First-principles data

Ag3VO4 (No. 5) was studied in r2SCAN, where its E_f equals -1.22 eV per atom.
Sc2SiSe5 (No. 12) was studied in r²SCAN+rVV10, where its magnetic moment equals 0.00 Bohr magnetons per atom.
Within r²SCAN+rVV10, FePdSb4 (No. 10) is found to have a bulk modulus B of 95 GPa.
Within r2SCAN, Y2Sc3Ni3 (No. 99) is found to have a magnetic moment of 0.00 Bohr magnetons per atom.
Within the RPA on the volume (on r²SCAN's orbitals), antifluorite Li2Se (Fm-3m) is found to have a volume in the random-phase approximation of 17.65 Å^3/atom. In experiments on it, the volume is 18.05 Å³/atom (diffraction).
ZnHfF6 (No. 87) (no spin) was studied in r2SCAN, where its E_f equals -3.35 eV per atom.
Ni2InAlO5 (No. 5) was studied in r²SCAN+U, where its theoretical lowest direct bandgap equals 1.75 eV.
a Ge4Te3S(10-14) slab (No. 160) was studied in r²SCAN+rVV10, where its γ_surf equals 0.35 J m-2.
Within r2SCAN, Li8O(SO4)3 (Fm-3c) is found to have a shear modulus μ of 18 GPa and a Young's modulus of 47 GPa.
BaSr3Pt3Au2 (Cmcm) was studied in r2SCAN, where its volume per atom equals 27.2 Å^3/atom.
Within r2SCAN, Mn2Co3 (No. 166) is found to have a max. atomic moment of 3.41 μ_B, a magnetization of 2.43 T, a magnitude of the spin polarisation of the Fermi-level density of states of 42 % and a FM stabilisation energy against the most favourable competing order of 21 meV per magnetic atom.
a RbCuMnSe2(116) slab (No. 119) was studied in r2SCAN, where its γ_surf equals 0.44 J m-2.
Within r²SCAN+rVV10, Cu3WSe5 (P312) is found to have an E_f of -0.29 eV per atom.
a Mo4CP2(101) slab (No. 55) was studied in r2SCAN, where its γ_surf equals 1.74 J m-2.
Within r2SCAN, Co2NbSi (Pnma) is found to have a magnetic moment of 0.00 Bohr magnetons per atom.
Mo2O3 (No. 167) was studied in r²SCAN+U, where its calculated density equals 6.62 g/cc and its signed distance to the hull of all other phases (positive above) equals -79 meV/atom.